Computed values

PBEsol predicts that monoclinic Al$_2$Ga$_2$PAs$_3$ (Pm) has a calculated smallest direct gap of 1.287 eV.

r2SCAN+rVV10 predicts that PbSnI4 (R-3m) (+0.5% biaxial strain in the (0001) plane) has a calculated smallest direct gap of 2.191 eV.

PBE predicts that 2H-germanium carbide (at 3 GPa) has a calculated smallest direct gap of 3.075 eV.

PBE0@PBE gives monoclinic WMo$_3$O$_{12}$ (Pm) a calculated smallest direct gap of 4.620 eV.

As measured, unstrained SbSI (paraelectric, Pnma) has a smallest direct gap of 1.88 eV (along c, 298 K, E parallel to c, absorption edge). HSE06@PBE predicts that SbSI (Pnma) (+4.5% shear strain between [010] and [100]) has a calculated smallest direct gap of 2.310 eV.

HSEsol gives orthorhombic GeZrO$_3$ (Amm2) a calculated smallest direct gap of 4.174 eV.

PBEsol predicts that NaLiSbNbS6 (R3) has a calculated smallest direct gap of 0.539 eV.

r2SCAN+rVV10 gives cubic Ba$_2$TiSnO$_6$ (Fm-3m) a calculated smallest direct gap of 3.459 eV.

HSE06@PBE predicts that trigonal Mo$_2$SeS$_3$ (P3m1) ((0001)-plane biaxial strain: +1.6%) has a calculated smallest direct gap of 1.539 eV.

HSE06 predicts that tetragonal SiWO$_5$ (I4mm) has a calculated smallest direct gap of 3.105 eV.

In the lab, unstrained HfO2 (monoclinic, P21/c) shows a smallest direct gap of 5.61 eV (powder, 300 K, diffuse reflectance). HSE06@PBE gives tetragonal hafnium(IV) oxide (HfO$_2$) (P4$_2$/nmc) (shear strain of +3% between the [001] and [100] directions) a calculated smallest direct gap of 6.613 eV.

When SrHfO3 (Pnma) is measured, the band gap is 6.1 eV (film, spectroscopic ellipsometry). LDA (VWN) predicts that orthorhombic strontium hafnium oxide (SrHfO$_3$) (Imma) has a calculated smallest direct gap of 3.926 eV.

HSEsol gives orthorhombic MgCd$_2$S$_3$ (Cmc2$_1$) a calculated smallest direct gap of 2.741 eV.

HSE06 gives tetragonal KLaTi$_2$O$_6$ (P4/mmm) a calculated smallest direct gap of 3.513 eV.

As measured, Al3GaO6 (alloy, R-3c) has a band gap of 7.88 eV (film, XPS energy-loss onset). GW (G₀W₀@PBE) predicts that rhombohedral Al$_3$GaO$_6$ (R3) (at 4 GPa) has a calculated smallest direct gap of 7.634 eV.

PBE predicts that a sheet of NbWReS6 (-0.5% uniaxial strain in its plane, at right angles to a shortest lattice vector) has a calculated smallest direct gap of 1.391 eV.

PBE0@PBE gives yttrium lutetium aluminum oxide (YLuAl₂O₆) (P3̄m1, #164) (-2% biaxial strain in the (10-10) plane) a calculated smallest direct gap of 6.665 eV.

GW (G₀W₀@PBE) predicts that orthorhombic BaSnTi$_2$O$_6$ (Amm2) has a calculated smallest direct gap of 2.978 eV.

Experimentally, Bi2Se3 (R-3m) has a band gap of 0.3 eV (rhombohedral, single crystal). PBE0@PBE gives rhombohedral dibismuth triselenide a calculated smallest direct gap of 0.970 eV.

HSE06@PBE gives Al2PAs (P3m1) a calculated smallest direct gap of 2.990 eV.

HSE06@PBE gives hexagonal In$_2$GaAlS$_6$ (P-6m2) a calculated smallest direct gap of 1.318 eV.

GW (G₀W₀@PBE) predicts that cubic dilithium oxide (Li$_2$O) (Pn-3m) has a calculated smallest direct gap of 5.102 eV.

PBE gives Ba2ZnBi2 (Ibam) (-3% biaxial strain in the (010) plane) (remark: doubtful: the gap is so narrow that the bands may be crossed or inverted) a calculated smallest direct gap of 0.277 eV.

GLLB-SC gives PbSb2O6-type SrSb2O6 (P-31m) (+1.5% biaxial strain in the (0001) plane) a calculated smallest direct gap of 5.233 eV.

PBEsol gives rhombohedral K$_2$Li$_2$Ta$_3$NbO$_{12}$ (R3) a calculated smallest direct gap of 2.739 eV.

When unstrained SiO2 (P42/mnm) is measured, the optical gap is 8.75 eV (single crystal, 290 K, optical absorption threshold). r2SCAN gives alpha-quartz SiO2 (P3221) (+1.6% biaxial strain in the (0001) plane, other dimensions held) a calculated smallest direct gap of 6.785 eV.

LDA predicts that orthorhombic SnSi$_2$Ge$_3$ (Imm2) (-2% uniaxial deformation along [010]) has a calculated smallest direct gap of 0.497 eV.

LDA gives RbOH (Cmcm) (+3% shear strain between [010] and [001]) a calculated smallest direct gap of 3.458 eV.

When unstrained AgCl (Fm-3m) is measured, the smallest direct gap is 5.15 eV (single crystal, direct transition at zone centre). LDA gives rock-salt silver monochloride (+1.5% uniaxial deformation along [001]) a calculated smallest direct gap of 2.969 eV.

HSE06 predicts that Ba3SnTi2O9 (P4/mmm) has a calculated smallest direct gap of 3.321 eV.

Experimentally, GaAs (F-43m) has a band gap of 1.4 eV (zincblende). GW (G₀W₀@LDA) gives zinc-blende GaAs (F-43m) a calculated smallest direct gap of 0.992 eV.

r2SCAN+D3(BJ) predicts that monoclinic GeSi$_3$O$_8$ (P2/m) (-2.4% uniaxial deformation along [100]) has a calculated smallest direct gap of 4.300 eV.